- orthorhombic Sr2Si: HSE06 calculated Eg 0.8 eV
- RbSbTeO6 (space group P312, #149): r²SCAN calculated Eg 3.5 eV
- V2Ca2O7 (space group P-1, #2): HSE06 calculated Eg 5.0 eV
- ZnMg3Te4 (space group P-43m, #215): DD-r2SCANH with spin-orbit coupling calculated Eg 3.1 eV
- AuSCl (space group P2_1/c, #14): HSE06+D3 calculated Eg 2.2 eV
- HgCu2SiTe2Se2 (space group C2, #5): HSE06 calculated Eg 0.8 eV
- AlCdSbSe (space group R3m, #160): r2SCANh calculated Eg 1.4 eV
- CrZr5Sb2 (space group I4/mcm, #140): r²SCAN calculated Eg 0.0 eV
- CdBaSbF (space group P4/nmm, #129): HSE06 calculated Eg 0.9 eV
- kyanite (Al2SiO5): HSE06 calculated Eg 7.8 eV; vs experiment: band gap 9.4 eV (kyanite, 300 K, normal-incidence specular reflectance)
- Ga3ScN4 (space group Cm, #8): HSE06 calculated Eg 3.4 eV
- BePr2CaO5 (space group Pna2_1, #33): HSE06 (remark: 4f levels left out) calculated Eg 5.5 eV
- ZnSiAsP (space group Cc): r²SCAN calculated Eg 1.4 eV
- Hf3CS3 (space group R3m): r²SCAN calculated Eg 0.0 eV
- beta-CdP2: HSE06 calculated Eg 2.1 eV; vs experiment: band gap 2.02 eV (single crystal, 293 K)
- Ti3AlNaO8 (space group Cm, #8): HSE06 calculated Eg 4.3 eV
- AuAsS (space group Pca2_1, #29): HSE06 calculated Eg 0.8 eV
- Zn2HgMgSe4 (space group I-42m, #121): DD-RSH-CAM with spin-orbit coupling calculated Eg 2.4 eV
- Ag2ZnSiTe4 (space group I-4): TASK calculated Eg 1.7 eV
- CuZn2GaS4 (space group I-42m): HSE06 calculated Eg 2.6 eV
- GaS (space group R-3m, #166): DD-r2SCANH with spin-orbit coupling calculated Eg 2.9 eV; vs experiment: GaS (3-layer polytype, R-3m): band gap 2.55 eV (film, room-temperature photoluminescence)
- SiSe (space group Cmc21): HSE06 calculated Eg 1.0 eV
- Cd8TeSe7 (space group F-43m, #216): HSE06 calculated Eg 1.3 eV
- Hg8Se7S (space group F-43m, #216): HSE06 calculated Eg 0.0 eV